r2SCAN+U run on Co₃Fe₈O₁₆Zn in P1, no. 1 finished: shear modulus = 72 GPa, Young's modulus = 193 GPa
r2SCAN+rVV10 run on In₄Sb₂SeSn in I-42m, no. 121 finished: shear modulus = 20 GPa, Young's modulus = 51 GPa
DFT-r2SCAN run on ytterbium dodecaboride in Fm-3m, no. 225 finished: shear modulus = 205 GPa, Young's modulus = 467 GPa
r2SCAN+rVV10 run on Ba₈Bi₄O₃ in C2, no. 5 finished: shear modulus = 11 GPa, Young's modulus = 28 GPa
DFT-r2SCAN run on W3P in I-42m finished: shear modulus = 116 GPa, Young's modulus = 309 GPa
r2SCAN+rVV10 run on α-anhydrous cadmium sulfate finished: shear modulus = 31 GPa, Young's modulus = 83 GPa
DFT-r2SCAN run on Er2NiSn6 in Cmmm finished: shear modulus = 45 GPa, Young's modulus = 111 GPa
r2SCAN+U run on Cr₅O₁₆P₄ in P-1, no. 2 finished: shear modulus = 48 GPa, Young's modulus = 122 GPa
DFT-r2SCAN run on Mg4CdSe5 in I-4 finished: shear modulus = 17 GPa, Young's modulus = 46 GPa
DFT-r2SCAN run on NTiZr₂ in P6₃/mmc, no. 194 finished: shear modulus = 75 GPa, Young's modulus = 189 GPa
r2SCAN+rVV10 run on diiron silicide in P-3m1, no. 164 finished: shear modulus = 153 GPa, Young's modulus = 381 GPa
DFT-r2SCAN run on GeHgLi₂O₄ in I-42m, no. 121 finished: shear modulus = 36 GPa, Young's modulus = 93 GPa
DFT-r2SCAN run on CN₃Ti₄ in R-3m, no. 166 finished: shear modulus = 206 GPa, Young's modulus = 499 GPa
r2SCAN+U run on BiMg2FeO6 in R3 finished: shear modulus = 85 GPa, Young's modulus = 217 GPa
r2SCAN+rVV10 run on Al₃ZnZr₂ in R-3m, no. 166 finished: shear modulus = 104 GPa, Young's modulus = 244 GPa
DFT-r2SCAN run on FO₂RbSe in Pnma, no. 62 finished: shear modulus = 9 GPa, Young's modulus = 23 GPa
DFT-r2SCAN run on CN₄Ti₅ in C2/m, no. 12 finished: shear modulus = 207 GPa, Young's modulus = 501 GPa [experiment: CN4Ti5 (alloy, Fm-3m): Young's modulus 451 GPa (298 K, sound velocity)]
DFT-r2SCAN run on Zr2S3 in C2/m finished: shear modulus = 50 GPa, Young's modulus = 125 GPa
DFT-r2SCAN run on Rh₂SnTi in I4/mmm, no. 139 finished: shear modulus = 77 GPa, Young's modulus = 206 GPa
DFT-r2SCAN run on Sc4OsPt3 in P4/mmm finished: shear modulus = 45 GPa, Young's modulus = 123 GPa
DFT-PBEsol run on O₇Sb₃V in P-1, no. 2 finished: shear modulus = 20 GPa, Young's modulus = 48 GPa
r2SCAN+rVV10 run on BiGaLaSb in C222₁, no. 20 finished: shear modulus = 37 GPa, Young's modulus = 92 GPa
DFT-r2SCAN run on N₅NbSc₄ in I4/m, no. 87 finished: shear modulus = 179 GPa, Young's modulus = 430 GPa
r2SCAN+rVV10 run on arsenic in Pm-3m, no. 221 finished: shear modulus = 52 GPa, Young's modulus = 131 GPa [experiment: As (R-3m): Young's modulus 75.8 GPa]
DFT-r2SCAN run on LaRhO3 in Pnma finished: shear modulus = 63 GPa, Young's modulus = 171 GPa
DFT-r2SCAN run on O₃TlU in Pm-3m, no. 221 finished: shear modulus = 64 GPa, Young's modulus = 169 GPa
DFT-r2SCAN run on Ba₈Nb₇O₂₄ in P3m1, no. 156 finished: shear modulus = 58 GPa
DFT-r2SCAN run on Ba₃Nb₁₆O₂₃ in Cmmm, no. 65 finished: shear modulus = 108 GPa, Young's modulus = 273 GPa
DFT-r2SCAN run on Be₂CuGaS₄ in I-42m, no. 121 finished: shear modulus = 52 GPa, Young's modulus = 131 GPa
r2SCAN+rVV10 run on Ni₂SiSr in Pmmn, no. 59 finished: shear modulus = 33 GPa, Young's modulus = 88 GPa
DFT-r2SCAN run on Mg3MnTe4 in I-42m finished: shear modulus = 13 GPa, Young's modulus = 36 GPa
DFT-r2SCAN run on zinc indium selenide in I-4, no. 82 finished: shear modulus = 19 GPa, Young's modulus = 49 GPa